{"compound": "monoclinic C6H8As2O4S", "space_group": "P21/m, no. 11", "method": "r²SCAN+D4", "V/N [Å^3/atom]": 13.7}
{"compound": "hexagonal HfN", "space_group": "P63/mmc, no. 194", "system": "uniaxial strain ε = -0.75% along [0001]", "method": "MS-PBEl", "V/N [Å^3/atom]": 11.5, "measured": "unstrained HfN (Fm-3m): volume = 11.53 Å³/atom (diffraction)"}